DFT results

| Compound | Space group | Case | measured | Method | V/N [Å3/atom] |
|---|---|---|---|---|---|
| Ti$_5$SiN$_8$ | No. 216 | +2% biaxial strain parallel to (001) | - | GFN1-xTB (tight binding) | 9.3 |
| H$_3$Cu$_2$O$_3$Cl | No. 166 | +2.4% biaxial strain parallel to (10$\bar{1}$0) | unstrained H3Cu2O3Cl (R-3m): volume 10.50 Å³/atom (diffraction) | PBEsol | 10.5 |
| SnGeSe2 | Pmn21 | -0.75% biaxial strain in the (010) plane | - | rev-vdW-DF2 | 25.0 |
| zinc-blende gallium arsenide | No. 216 | - | volume 22.59 Å³/atom (diffraction) | PBE+D3(BJ) | 22.9 |